ordered Cd0.75Zn0.25Se0.25Te0.75 (Cm) by r2SCAN meta-GGA (remark: doubtful) → static dielectric constant ε_0 11
Pb2GeSn (Pmm2), at 4.5 GPa by optB88-vdW → average volume per atom 33 Å3/atom
GePb2Te3 (P-3m1), P = 2 GPa by r2SCAN meta-GGA → average volume per atom 31 Å3/atom
MgTe (R-3m), uniaxially strained by +2% along [11-20] by vdW-DF → lowest optical-branch frequency at the BZ center (negative for an imaginary mode) 57.50 cm⁻¹
SnCu (P6/mmm) by r2SCAN meta-GGA → average volume per atom 19 Å3/atom [expt.: SnCu (P63/mmc): volume = 19.33 Å³/atom (diffraction)]
Rh4GaAlSn2 (Pmmm) by HSE12s → average volume per atom 15 Å3/atom
Mn3WV8 (P-4m2) by SevenNet-0 (machine-learned potential) → average volume per atom 13 Å3/atom
Ga5N3As2 (R3m) by PBEsol0 → average volume per atom 15 Å3/atom
LaY2NC2 (P-3m1) by HSE06 hybrid DFT → E_form -0.3 eV atom⁻¹
TiNi2Si2 (I4/mmm) by WC → electronic density of states near the Fermi level (within about 0.2 eV) 0.770 states/eV per atom
ScGaAl2N4 (P3m1), +1% uniaxial strain along [0001] by r²SCAN0 → theoretical smallest direct gap 5.263 eV
LiAg3ZrSe4 (P-43m) by r2SCAN meta-GGA → unit cell dimension a 6.192 Å, density ρ 5.160 g/cm3, nearest-neighbor distance averaged over all atoms 2.628 Å
HfNi2P2 (P-3m1), at the lattice parameters of TaNi2P2 by PBEsol+DMFT → maximum PM-phase persistent d-shell moment 0.074 μ_B, max. instantaneous d moment 0.993 μ_B, ratio of the quasiparticle effective mass to the band mass 1.180
ordered In0.2Al0.8N (Imm2), -2% equibiaxial strain in (001) by r2SCAN meta-GGA → elastic strain energy 8.242 meV/atom, average in-plane stress (tensile positive) -5.826 GPa
CuNb2S6 (P-1) by r2SCAN meta-GGA → average volume per atom 22 Å3/atom
ordered InTe0.5S0.5 (R3m) by r2SCAN meta-GGA (remark: without LO-TO splitting) → maximum zone-center phonon frequency (no LO-TO splitting) 171 cm⁻¹